DFT results

| Compound | Space group | System | Theory | Result | measured |
|---|---|---|---|---|---|
| BiVO4 | P4/nbm | - | r2SCAN | elastic tensor component C33 232.4 GPa; elastic tensor component C44 54.75 GPa; Poisson's ratio (Hill) 0.342; polycrystalline P-wave velocity 5.315 km s⁻¹; vt (polycrystal) 2.608 km s⁻¹; ΘD (elastic) 374.7 K | - |
| PbSnNF | No. 25 | isolated sheet, number of layers: 3 | rev-vdW-DF2 | avg. NN distance rNN 2.275 angstrom; height difference Δz between the highest and lowest atoms 12.74 angstrom; average spacing between adjacent layers 5.083 angstrom | - |
| SnGeSe₄ | No. 10 | - | PBE+D3(BJ) | average spacing between adjacent layers 5.921 angstrom | - |
| MgZnO₂ | No. 160 | - | PBEsol+U+D3(BJ) | computed largest energy gap near the Fermi level 1.649 eV; computed electronic gap between occupied and empty levels 1.649 eV | MgZnO2 (alloy, P63mc): band gap 4.5 eV (film) |